Calculated properties

| Crystal | Symmetry | Case | Method | Remark | Result | expt. |
|---|---|---|---|---|---|---|
| NaMnAsO4 | Pnma | - | r2SCAN+rVV10 | - | enthalpy of formation -1.85 eV/atom | - |
| LaPd3Pt2 | #191 | (10-10) face | r2SCAN | - | electron work function 3.01 eV | - |
| N3Y4 | #166 | (0001) face | r2SCAN | - | E_surf 1.29 J/m2 | - |
| CoFeSi2 | #4 | (100) face | r2SCAN | on (100), with the saddle 0.54 eV below the gas | Ea(H2(g) dissociative adsorption, r2SCAN) 0 eV | - |
| Mo3NaTe3 | #176 | - | r2SCAN+rVV10 | - | crystallographic density Dx 6.76 g/cm3; E_hull (compound itself excluded from the hull) -62 meV atom⁻¹; cohesive energy 4.29 eV/atom | - |
| C40 NbSi2 | P6422 | (10-11) surface | r2SCAN | - | electron work function 4.68 eV | NbSi2 (P6222): work function 4.34 eV |
| AgAsO3 | #148 | - | HSE06 | - | theoretical minimum vertical gap between the valence and conduction bands 2.21 eV | - |
| CdIn2SiN4 | I-42m | - | r2SCAN | - | cell volume per atom 13.6 Å³ per atom | - |
| L12 Al3Sc | - | - | MS2 | - | enthalpy of formation -0.46 eV/atom | formation enthalpy -174 kJ/mol (L12 ordered cubic, 300 K) |
| Ir4Si5 | #11 | (110) face | r2SCAN+rVV10 | - | electron work function 4.86 eV | - |
| Ruddlesden-Popper O4Sr2Ti | #139 | scandium on the titanium site | r2SCAN, against HSE06's band edges | - | acceptor ionization energy 0.71 eV; deepest defect transition level, from the nearer of the VBM and CBM 0.71 eV | - |
| InScSe3 | #36 | - | HSE06+D3 | - | theoretical energy band gap 1.26 eV | - |
| Hg2MgS3 | #44 | indium on the magnesium site | a hydrogen-like model (on r2SCAN+rVV10's band mass) | a hydrogen-like estimate | donor level below the CBM 0.01 eV; deepest defect transition level, from the nearer of the VBM and CBM 0.01 eV | - |
| spinel Ga2MgO4 | #227 | - | HSE06 with spin-orbit coupling where it matters, at 300 K | - | m*_DOS,e (HSE06) 0.31 m₀ | - |
| Ba2Zr3S8 | C2/m | - | HSE06 | - | theoretical energy band gap 2.38 eV | - |
| CuHoIn | #189 | - | r2SCAN | 4f moments left out | net magnetic moment μ 0.00 μB per atom | - |